{"formula": "Fe3Co2Ni", "sg": "#123", "case": "ε_biax = -3% in the (001) plane", "xc": "PET-OMat-S (machine-learned potential)", "strain energy per atom [meV atom⁻¹]": 2.735, "mean in-plane stress (negative in compression) [GPa]": -0.467}
{"formula": "Ag3Cu3Sn2", "sg": "#25", "xc": "GGA-PBEsol", "density of states within about 0.2 eV of the Fermi energy [states/eV per atom]": 0.256}
{"formula": "Cs2LiBiCl6", "sg": "#225", "case": "at 4 gigapascals", "xc": "WC", "computed E_g (direct) [eV]": 4.018}
{"formula": "CaTaBiO6", "sg": "F-43m", "xc": "MACE-MPA-0+D3(BJ) (machine-learned potential)", "lowest zone-centre optic mode frequency (negative when imaginary) [cm-1]": -204.4}
{"formula": "PdSeS", "sg": "#14", "case": "uniaxial [001] strain of +1%", "xc": "rev-vdW-DF2", "longitudinal stress in uniaxial tension (+) or compression (−) [GPa]": -0.256}
{"formula": "AgCu2Au", "sg": "#156", "case": "ε_biax = +2.4% in the (10-10) plane", "xc": "DFT-LDA", "density of states within about 0.2 eV of the Fermi energy [states/eV per atom]": 0.286, "Fermi velocity averaged over the Fermi surface [10⁵ m/s]": 11.63}
{"formula": "cristobalite-type boron phosphate", "sg": "#82", "case": "uniaxial [100] strain of +1%", "xc": "GGA-PBE", "computed E_g (direct) [eV]": 7.322}
{"formula": "ordered Ga0.8In0.2N", "sg": "#166", "case": "ε_biax = +0.5% in the (0001) plane", "xc": "GFN1-xTB (tight binding)", "strain energy per atom [meV atom⁻¹]": 0.420, "mean in-plane stress (negative in compression) [GPa]": 1.119}
{"formula": "Ba3CaTa2O9", "sg": "P-3m1", "xc": "r²SCAN", "remark": "doubtful: it includes the strain energy of another functional's geometry", "heat of formation [eV atom⁻¹]": -3.35}
{"formula": "Ag5CuSn2", "sg": "#25", "case": "under +4.5% shear between [010] and [100]", "xc": "MACE-MPA-0 (machine-learned potential)", "strain energy per atom [meV atom⁻¹]": 2.008, "shear stress component [GPa]": 0.766}
{"formula": "Ca3WO6", "sg": "P21/c", "xc": "GGA-PBE", "remark": "doubtful", "directional harmonic mean hole mass ⟨1/m_h*⟩⁻¹ [m0]": 4.276}
{"formula": "α-manganese telluride", "sg": "#194", "case": "uniaxial [0001] strain of -3%", "xc": "r²SCAN", "magnetic moment [μB per atom]": 0.00}
{"formula": "La2Cu2Ag", "sg": "P4/mbm", "xc": "LDA (VWN)", "remark": "doubtful", "density of states within about 0.2 eV of the Fermi energy [states/eV per atom]": 0.697}
{"formula": "V2Zn9Al3", "sg": "P-3m1", "xc": "GGA-PBE", "heat of formation [eV atom⁻¹]": -0.07}
{"formula": "CdIn2SnSb4", "sg": "Cm", "xc": "PET-OMAD-S (machine-learned potential)", "lowest zone-centre optic mode frequency (negative when imaginary) [cm-1]": 35.23}
{"formula": "Pb4SnS2Te3", "sg": "#12", "xc": "GGA-PBE", "remark": "doubtful: the gap is so narrow that the bands may be crossed or inverted", "computed E_g (direct) [eV]": 0.087}
{"formula": "Ni2AgSn", "sg": "#225", "case": "ε_biax = +1.6% in the (111) plane", "xc": "r²SCAN", "electronic density of states at the Fermi level N(E_F) [states/eV per atom]": 0.545, "Fermi velocity averaged over the Fermi surface [10⁵ m/s]": 6.487, "strain energy per atom [meV atom⁻¹]": 6.104, "mean in-plane stress (negative in compression) [GPa]": 4.139}
{"formula": "NdFeSi", "sg": "P4/nmm", "case": "-1.5% biaxial strain in the (001) plane", "xc": "GGA-PBE", "density of states within about 0.2 eV of the Fermi energy [states/eV per atom]": 1.751, "spin polarization near the Fermi level [%]": 53.30, "largest local magnetic moment (spin contribution) [Bohr magnetons]": 3.065, "strain energy per atom [meV atom⁻¹]": 5.643, "mean in-plane stress (negative in compression) [GPa]": -3.040}
{"formula": "ordered Ge1.5Si1.5N4", "sg": "#6", "case": "at 4 gigapascals", "xc": "GGA-PBEsol", "longest Ge bond length in the first coordination shell [angstrom]": 1.847, "relative volume variation [%]": -1.811}
{"formula": "Ti3NiSi8", "sg": "Pm-3m", "xc": "PET-OMat-S (machine-learned potential)", "lowest zone-centre optic mode frequency (negative when imaginary) [cm-1]": -110.1}
{"formula": "beta-Cu2P2O7", "sg": "C2/m", "case": "+1% biaxial strain in the (100) plane, other dimensions held", "xc": "CHGNet 0.3.0 (machine-learned potential)", "remark": "not the ground state", "strain energy per atom [meV atom⁻¹]": 1.287, "mean in-plane stress (negative in compression) [GPa]": 1.627}
{"formula": "VPO4F", "sg": "C2/c", "xc": "r²SCAN", "magnetic moment [μB per atom]": 0.14}
{"formula": "Ag12Sn3Sb", "sg": "#25", "case": "uniaxial [100] strain of -4.5%", "xc": "MACE-MPA-0 (machine-learned potential)", "volume per atom [Å3/atom]": 19.4}
{"formula": "Al3B3N4As2", "sg": "#38", "xc": "PBE+D3(BJ)", "volume per atom [Å3/atom]": 13.6}
{"formula": "W2PtAl5", "sg": "#123", "xc": "GGA-PBEsol", "density of states within about 0.2 eV of the Fermi energy [states/eV per atom]": 0.532}
{"formula": "aluminum monoxycarbide", "sg": "#187", "xc": "GGA-PBEsol", "volume per atom [Å3/atom]": 10.5}
{"formula": "3R-tungsten disulfide", "sg": "#160", "xc": "PBE+D3(BJ)", "lattice parameter a [angstrom]": 3.157, "cell length c [angstrom]": 18.11, "ρ [g cm⁻³]": 7.904, "⟨d_NN⟩ [angstrom]": 2.407, "shortest center-to-vertex distance in the W coordination polyhedron [angstrom]": 2.407, "longest W bond length in the first coordination shell [angstrom]": 2.408, "measured": "a = 3.162, c = 18.5 Å (rhombohedral), density 7.73 g/cm³ (3R)"}
{"formula": "wurtzite CdSe", "sg": "P63mc", "xc": "GGA-PBE", "ρ [g cm⁻³]": 5.371, "⟨d_NN⟩ [angstrom]": 2.677, "lattice parameter a [angstrom]": 4.374, "cell length c [angstrom]": 7.141, "average distance from the Se site to its 4 nearest neighbors [angstrom]": 2.678, "measured": "density 5.673 g/cm³ (cadmoselite, hexagonal, 298 K, X-ray cell volume), a = 6.05 Å"}
{"formula": "Hf2ZrNbO8", "sg": "C222", "xc": "r²SCAN", "remark": "doubtful", "density of states within about 0.4 eV of the Fermi energy [states/eV per atom]": 0.314}
{"formula": "LaYPt4Si4", "sg": "#99", "xc": "PET-MAD-S 1.6 (machine-learned potential)", "heat of formation [eV atom⁻¹]": -1.17}
{"formula": "rutile-type nickel fluoride", "case": "ε_biax = -1.2% in the (001) plane", "xc": "PBE+U", "volume per atom [Å3/atom]": 11.2, "measured": "unstrained NiF2 (P42/mnm): volume 11.11 Å³/atom (diffraction)"}
{"formula": "TaMnP", "sg": "#129", "xc": "GGA-PBE", "magnetic moment [μB per atom]": 0.52}